SevenNet-0 (machine-learned potential) gives In$_{6}$NP$_{5}$ [#21] a compression modulus of 58 GPa.
GGA-PBEsol gives W$_{5}$Ge$_{3}$ [#193] ((0001) biaxial strain, ε = +2.25%) a density of electronic states g(E) within roughly 0.4 eV on either side of the Fermi level of 0.724 states/eV per atom, an E$_{strained}$ − E$_{unstrained}$ of 22.04 meV atom⁻¹ and a ⟨σ$_{∥}$⟩ (tension positive) of 9.483 GPa.
rSCAN gives Au$_{2}$NiSn [#225] a volume per atom of 16.8 Å3/atom.
GGA-PBE predicts that a sheet of ZrVSe2Te2 has a calculated band gap E$_{g}$ of 0.00 eV.
SevenNet-0 (machine-learned potential) gives GeSi5 [Pmma] (at 3 GPa) a lowest optical-branch frequency at the BZ center (negative for an imaginary mode) of 82.85 cm-1.
GGA-PBEsol gives Sn$_{2}$Si [#44] an enthalpy of formation of 0.14 eV per atom.
GGA-PBE predicts that KScCd2F8 [Cm] has a density of 3.310 g/cm3, a mean distance to the closest neighbouring atom of 2.100 Å, a lattice parameter a of 17.34 Å, a length of lattice vector b of 4.122 Å, a lattice parameter c of 6.549 Å and a β angle of the conventional unit cell of 98.95 degrees.
GGA-PBE gives CrTaC$_{2}$ [#123] a density of 10.31 g/cm3, a mean distance to the closest neighbouring atom of 2.168 Å, a lattice parameter a of 3.089 Å, a lattice parameter c of 4.336 Å and a mean bond length between the Cr site and its 6 nearest neighbours of 2.179 Å.
GGA-PBE predicts that Li$_{6}$BiAsO$_{8}$ [#3] (remark: doubtful: it includes the strain energy of another functional's geometry) has an enthalpy of formation of -1.64 eV per atom.
GGA-PBE gives rock-salt ScN [Fm-3m] a volume per atom of 11.4 Å3/atom. In the lab, it shows a volume of 11.39 Å³/atom (diffraction).
GGA-PBE predicts that HfWSi$_{4}$ [#22] (remark: doubtful: it includes the strain energy of another functional's geometry) has an enthalpy of formation of -0.35 eV per atom.
PBE+U predicts that Fe3Al2O6 [Pnnm] has a max. atomic spin moment m$_{s}$ of 3.740 μB.